AlN (Fm-3m) / HSE / computed smallest direct gap 7.204 eV; vs measured: AlN (F-43m): smallest direct gap = 5.93 eV (film, spectroscopic ellipsometry)
BaTiO3 (Pm) / HSE / computed smallest direct gap 3.709 eV; vs measured: BaTiO3 (tetragonal, P4mm): smallest direct gap = 3.13 eV (single crystal, 298 K, from k^2 extrapolation, optical absorption edge)
Y2PF3 (Cmmm, orthorhombic), at 4 GPa / HSE06@PBE / computed smallest direct gap 1.898 eV
cubic KAlO2 / HSE06@PBE / computed smallest direct gap 4.614 eV
Ga5AlP5As (Cm, monoclinic), at 1 GPa / HSE06@PBE / computed smallest direct gap 1.622 eV
Sc4AlN5 (I4/mmm, tetragonal) / HSE / computed smallest direct gap 1.107 eV
HfSnO4 (Cmmm), +1% biaxial strain in the (001) plane / GGA-PBE / computed smallest direct gap 2.334 eV
Zn2SeTe (P-4m2, tetragonal) / GGA-PBE / computed smallest direct gap 0.858 eV; vs measured: ZnSe0.5Te0.5 (alloy, F-43m): band gap = 2.12 eV
Ga3AlPAs3 (Cm, monoclinic), +1.6% biaxial strain in the (010) plane / PBE0@PBE / computed smallest direct gap 2.153 eV
WMo3S8 (P-6m2, hexagonal) / TASK / computed smallest direct gap 1.688 eV
CuAu-ordered GaAlN2 (P-4m2), +1.5% biaxial strain in the (110) plane / GW (G₀W₀@PBE) / computed smallest direct gap 3.845 eV
Ge5Si3 (P3m1, trigonal), at 1.5 GPa / TPSS / computed smallest direct gap 0.517 eV